With r²SCAN+rVV10, we obtain for monoclinic AgTeO4 (P2/m) an average volume per atom of 13.1 Å3/atom.
Calculations on Zr2CoAl8 (P4/mmm) with r2SCAN yield an average volume per atom of 16.4 Å3/atom.
With r²SCAN+rVV10, we obtain for FrEuSb (P4/nmm) an average volume per atom of 46.0 Å3/atom.
With r²SCAN+rVV10, we obtain for monoclinic Ba3Mg2Bi4 (C2/m) an average volume per atom of 36.9 Å3/atom.
With r2SCAN, we obtain for Y3Zn7Ga4 (C2/m) an average volume per atom of 17.7 Å3/atom.
With r2SCAN, we obtain for tetragonal CaY2Pt2 (P4/mbm) an average volume per atom of 23.9 Å3/atom.
Experiment gives C12H12CdN12 (P-1) a volume of 11.64 Å³/atom (193 K, diffraction). With r²SCAN+rVV10, we obtain for triclinic C12H12CdN12 (P-1) an average volume per atom of 10.9 Å3/atom.
Calculations on orthorhombic ZrAgZn2 (Cmcm) with r2SCAN yield an average volume per atom of 17.0 Å3/atom.
With r2SCAN, we obtain for cubic LiTl2InF6 (Fm-3m) an average volume per atom of 14.8 Å3/atom.
In the lab, In (I4/mmm) shows a volume of 25.49 Å³/atom (diffraction). Calculations on orthorhombic In (Fmmm) with r2SCAN yield an average volume per atom of 26.7 Å3/atom.
With r2SCAN, we obtain for GaV4Te4Se4 (F-43m) an average volume per atom of 23.9 Å3/atom.
With r²SCAN+rVV10, we obtain for triclinic C24H34N2O10 (P-1) an average volume per atom of 8.6 Å3/atom.
With r²SCAN+rVV10, we obtain for monoclinic Ba4Au2Bi5 (P2/m) an average volume per atom of 35.3 Å3/atom.
With r2SCAN, we obtain for tetragonal ordered Mg0.8Zn0.2In (P4/mmm) an average volume per atom of 22.2 Å3/atom.
Calculations on triclinic PdVTe6 (P-1) with r²SCAN+rVV10 yield an average volume per atom of 27.1 Å3/atom.
With r2SCAN, we obtain for rhombohedral SrTa2O3(PO4)2 (R-3m) an average volume per atom of 13.9 Å3/atom.
Calculations on tetragonal Ta2NbCr (P4/mmm) with r2SCAN yield an average volume per atom of 16.4 Å3/atom.
With r2SCAN, we obtain for Zr3Fe2In3 (P-62m) an average volume per atom of 19.6 Å3/atom.
As measured, C3H4LiN7O (P-1) has a volume of 9.96 Å³/atom (150 K, diffraction). With r²SCAN+rVV10, we obtain for C3H4LiN7O (P-1) an average volume per atom of 9.6 Å3/atom.
Calculations on tetragonal Sc4Rh3Al16 (P4/mmm) with r2SCAN yield an average volume per atom of 17.0 Å3/atom.
Calculations on trigonal Sc3MgIr8 (P3m1) with r2SCAN yield an average volume per atom of 16.4 Å3/atom.
Calculations on monoclinic Rb2CaUS4 (P2/m) with r²SCAN+rVV10 yield an average volume per atom of 27.8 Å3/atom.
Calculations on MgAg4Ga3 (C2/m) with r2SCAN yield an average volume per atom of 17.3 Å3/atom.
With r2SCAN, we obtain for trigonal Sr2Cu4AlSi (P-3m1) an average volume per atom of 20.3 Å3/atom.
Calculations on triclinic Sr3LaMn2W2O12 (P1) with r²SCAN+U yield an average volume per atom of 13.1 Å3/atom.
With r2SCAN, we obtain for Y5Ni2Al3 (Cmcm) an average volume per atom of 22.8 Å3/atom.
With r2SCAN, we obtain for orthorhombic La2IrPt (Amm2) an average volume per atom of 24.6 Å3/atom.
With r2SCAN, we obtain for monoclinic Rb3Na2IrO6 (C2/m) an average volume per atom of 15.6 Å3/atom.
With r2SCAN, we obtain for orthorhombic ZrFeGe3 (Pbcm) an average volume per atom of 16.7 Å3/atom.
Calculations on rhombohedral Y2Pt3Ge (R-3m) with r2SCAN yield an average volume per atom of 18.5 Å3/atom.
With r2SCAN, we obtain for orthorhombic Eu(TeO3)Br (Pnma) an average volume per atom of 21.2 Å3/atom.
With r2SCAN, we obtain for orthorhombic AcMg2TaN4 (Pmn2_1) an average volume per atom of 15.4 Å3/atom.